Calculated properties

According to DSH, BiLiRb2 (Cmcm) has a calculated minimum vertical band gap of 1.424 eV.
According to PET-OMat-S (machine-learned potential), ReCaF6 (R-3) (+2% (11-20) biaxial strain) has a lowest optical phonon frequency at Γ (imaginary shown as negative) of 27.23 cm^-1.
At the PBEsol level, Pt4Pd4Zr (Cm) shows a density of states within about 0.4 eV of the Fermi energy of 0.871 states/eV per atom, an arithmetic mean of the Voigt and Reuss shear moduli of 82.04 GPa, an E_Hill of 220.2 GPa, a Γ-point frequency of the computational cell's topmost phonon branch of 208.5 cm^-1, a ΔE_mix vs. I4/mmm ZrPt8 and I4/mmm ZrPd8 of -20.60 meV/atom and a Voigt-Reuss-Hill Poisson ratio ν_VRH of 0.342.
At the PET-OMat-S (machine-learned potential) level, monoclinic copper germanium sulfide (Cc) (+1.5% (001) biaxial strain) shows a lowest optical phonon frequency at Γ (imaginary shown as negative) of 59.47 cm^-1.
According to HSE06, CoCa3C4 (C2/m) (ε_biax = +1% in the (100) plane, all other strains zero) has a density of states within about 0.2 eV of the Fermi energy of 0.210 states/eV per atom.
At the HSE06 level, InGa3Se4Te2 (Cm) shows an average volume per atom of 29.3 Å³/atom.
According to PET-OMAD-S (machine-learned potential), RuTi2Zr (P4mm) has a bulk elastic modulus of 127 GPa.
At the r2SCAN level, Ga3RuBa (I4mm) shows a density ρ of 6.333 g/cm³, a mean nearest-neighbour (NN) spacing of 2.562 angstrom, a lattice parameter along the a axis of 4.845 angstrom, a cell length c of 10.00 angstrom and a mean distance between the ruthenium site and the 5 closest atoms of 2.450 angstrom.
According to PBEsol, CGe2Si5 (P3m1) (under +2.25% shear between [11-20] and [1-100]) (remark: without LO-TO splitting) has a highest optical phonon frequency at Γ of 626 cm^-1.
At the PBEsol level, W2GeSi3 (Cm) shows an electron-phonon resistivity at 300 K of 13.8 uOhm cm.
According to PBEsol, VGa3InSb5 (R3m) has a density of states within about 0.2 eV of the Fermi energy of 0.378 states/eV per atom, a spin polarisation of the electronic states near the Fermi level of 83.87 % and a largest single-site spin moment (m_max) of 2.069 μB.
At the PET-OMat-S (machine-learned potential) level, ordered InAs0.4Sb0.6 (Imm2) (-1.5% (001) biaxial strain) (remark: without LO-TO splitting) shows a highest optical phonon frequency at Γ of 201 cm^-1.
According to HSE06, TaNb5Si2 (P-4m2) has an aggregate shear-wave velocity VS of 3.261 km/s and a θD from elastic constants of 426.3 K.
At the PBEsol level, Mg2Zn3Al (R-3m) (+0.8% biaxial strain in the (0001) plane) (remark: without LO-TO splitting) shows a highest optical phonon frequency at Γ of 348 cm^-1.
In experiments on Sb2S2Se (alloy, Pnma), the band gap is 1.42 eV (film, optical transmission). At the HSE06+D3 level, Sb2S2Se (R-3m) shows a calculated minimum vertical band gap of 1.022 eV.
At the LDA level, Pd2PtSc (P4/mmm) shows an average volume per atom of 14.9 Å³/atom.